Calculated properties

laitakarite (Bi4Se3), +3% biaxial strain in the (11-20) plane by GFN1-xTB (tight binding) -> volume 28.4 Å³/atom; vs lab value: unstrained Bi4Se3 (R-3m): volume 30.08 Å³/atom (diffraction)
zircon-type lutetium orthophosphate by DFT (PBEsol) -> volume 11.2 Å³/atom; vs lab value: volume 11.45 Å³/atom (diffraction)
Ag2SnCl6 (space group Fm-3m) by DFT (PBEsol) -> volume 23.7 Å³/atom
Zr2PtNiSi4 (space group Pm) by DFT (PBEsol) -> volume 14.8 Å³/atom